DFT results

Crystal  Symmetry  System  experiment  Theory  Remark  Result
L12 VPt3  -  at p = 1.5 GPa  -  v2-sregTM  doubtful  Fermi-surface average of v_F 2.745 10⁵ m/s
TaPCl  Cm  -2% biaxial strain in the (001) plane  -  r2SCAN+D3(BJ)  -  density of states within about 0.2 eV of the Fermi energy 0.328 states/eV per atom; elastic strain energy 7.218 meV/atom; average of the two in-plane principal stresses (tension taken as positive) -2.659 GPa
Pb6SSe3Te2  P3m1, trigonal  -  -  PET-OMAD-S (machine-learned potential)  without LO-TO splitting  maximum zone-center phonon frequency (no LO-TO splitting) 194 1/cm
Na2Pt3O4  Immm  -  -  DFT-PBEsol  -  heat of formation -0.81 eV per atom
C14H14I6Sn  Cc, monoclinic  at p = 3 GPa  -  DFT-r2SCAN  -  calculated electronic band gap 0.56 eV
Sr3Hg2P4 (strontium mercury phosphide)  C2/m, monoclinic  biaxial ε_∥ = +3%, (010) plane  -  DFT-PBEsol  -  calculated electronic band gap 0.00 eV
Co3GeSi  Cmcm  -2.4% biaxial strain in the (001) plane  -  DFT-PBEsol  doubtful  elastic strain energy 14.70 meV/atom
CsKUBr6  F-43m  +1.5% biaxial strain in the (111) plane  -  DFT-PBEsol  -  a-axis lattice constant 10.96 angstrom; ρ 4.496 g/cm^3; ⟨d_NN⟩ 2.988 angstrom; smallest first-neighbour distance of potassium 3.826 angstrom; maximum first-shell K–neighbour separation r_max 3.905 angstrom; ε_zz (z normal to the (111) plane) -1.017 %
thiourea (CH4N2S)  Pnma, orthorhombic  at p = 1.5 GPa  CH4N2S (Pnma) at ambient pressure: volume = 11.27 Å³/atom (diffraction)  r2SCAN+D3(BJ)  -  average volume per atom 9.5 Å³/atom
intermetallic Ti2WMoCo8  P3m1, trigonal  -  -  EAM (force field)  without LO-TO splitting  maximum zone-center phonon frequency (no LO-TO splitting) 408 1/cm
CaCu2O3 (calcium copper oxide)  Pmmn, orthorhombic  -3% strain applied along the [100] axis  CaCu2O3 (orthorhombic buckled two-leg ladder, Pmmn): a = 9.949 Å (10 K, Pmmn setting, neutron powder diffraction, on the paper's own axes)  DFT-r2SCAN  -  a-axis lattice constant 3.952 angstrom; ρ 4.941 g/cm^3; ⟨d_NN⟩ 1.943 angstrom; smallest first-neighbour distance of copper 1.870 angstrom; maximum first-shell Cu–neighbour separation r_max 1.978 angstrom; average transverse strain 1.023 %
LuNiF5  C2/c  -  -  DFT-PBEsol  -  average volume per atom 13.7 Å³/atom
intermetallic MnFe2PdPt2  P4mm, tetragonal  in the MnFe2PdNi2 lattice  -  DFT-PBEsol  -  density of states within about 0.2 eV of the Fermi energy 0.948 states/eV per atom; spin polarization near the Fermi level 18.98 %; Voigt–Reuss–Hill shear modulus 158.8 GPa; isotropic Young's modulus in the Voigt–Reuss–Hill (VRH) scheme 412.5 GPa; c11 591.7 GPa; c12 135.3 GPa
Hf2Nb3MoN6 (hafnium niobium molybdenum nitride)  Amm2, orthorhombic  -  -  DFT-PBEsol  -  average volume per atom 10.6 Å³/atom
CrSBr  Pmmn  -  -  PBEsol+DMFT  -  largest persistent d-electron local moment in the paramagnet 3.130 Bohr magnetons; max. d-shell μ_inst 3.333 Bohr magnetons
HfV2SSe5  P3m1, trigonal  -  -  DFT (LDA)  doubtful: it includes the strain energy of another functional's geometry  heat of formation -0.87 eV per atom
Ag2SiTe3  Imm2, orthorhombic  +1.5% strain applied along the [100] axis  -  PET-MAD-S 1.6 (machine-learned potential)  -  elastic strain energy 0.458 meV/atom; applied uniaxial stress (σ > 0 for tension) 0.377 GPa
Sc4Sb2GeP  P-3m1, trigonal  -  -  MACE-MPA-0 (machine-learned potential)  -  Voigt–Reuss–Hill shear modulus 30.53 GPa; isotropic Young's modulus in the Voigt–Reuss–Hill (VRH) scheme 79.86 GPa; c11 90.56 GPa; c12 47.51 GPa; c13 63.06 GPa; c33 104.2 GPa
intermetallic TaRu4  I4/m, tetragonal  -  -  DFT-PBEsol  -  density of states within about 0.2 eV of the Fermi energy 0.966 states/eV per atom
intermetallic MoPt5Cu4  P4/mmm, tetragonal  biaxial ε_∥ = +1%, (001) plane  -  SevenNet-0 (machine-learned potential)  -  average volume per atom 14.4 Å³/atom
intermetallic Mn3Pt7  C2/m, monoclinic  -2% strain applied along the [010] axis  -  DFT-PBEsol  -  magnetic moment per atom 1.21 Bohr magnetons per atom
BeFe2Si (beryllium iron silicide)  P4/mmm, tetragonal  -  -  DFT-PBEsol  -  bulk modulus K 233 GPa
intermetallic EuCu2Ga2  P4/nmm, tetragonal  -  -  MACE-MPA-0 (machine-learned potential)  -  average volume per atom 18.4 Å³/atom
BAl6N6Sb  R3m  -  -  DFT-PBEsol  -  heat of formation -1.04 eV per atom
Ti2Mn2Ni2GaAl  P-4m2, tetragonal  -  -  DFT-r2SCAN  -  Voigt–Reuss–Hill shear modulus 113.3 GPa; isotropic Young's modulus in the Voigt–Reuss–Hill (VRH) scheme 283.3 GPa; c11 344.9 GPa; c12 100.6 GPa; c13 121.4 GPa; c33 324.4 GPa
BaSrNH  P63mc, hexagonal  in the BaCaNH lattice  -  DFT-r2SCAN  -  median of the optical transition energies 4.800 eV
CoInGe (cobalt indium germanide)  P4/nmm, tetragonal  -  -  MACE-MPA-0 (machine-learned potential)  -  heat of formation -0.04 eV per atom
Ru3Si2B2  Cmmm  -  -  optB88-vdW  -  average volume per atom 11.3 Å³/atom
Ti3Ru  Fm-3m  at 7.5 GPa  -  SCAN  -  magnetic moment per atom 0.71 Bohr magnetons per atom
LiHg2InSe2S2  P-4, tetragonal  biaxial ε_∥ = +2%, (001) plane  -  DFT-r2SCAN  -  calculated minimum direct band gap 0.953 eV
CrSnS2  R-3m  spins parallel  -  DFT-r2SCAN  -  average volume per atom 21.0 Å³/atom
intermetallic Ti2VAu  P4/mmm, tetragonal  -  -  PBEsol+DMFT  -  largest persistent d-electron local moment in the paramagnet 0.481 Bohr magnetons; max. d-shell μ_inst 1.964 Bohr magnetons; mass enhancement m*/m 1.308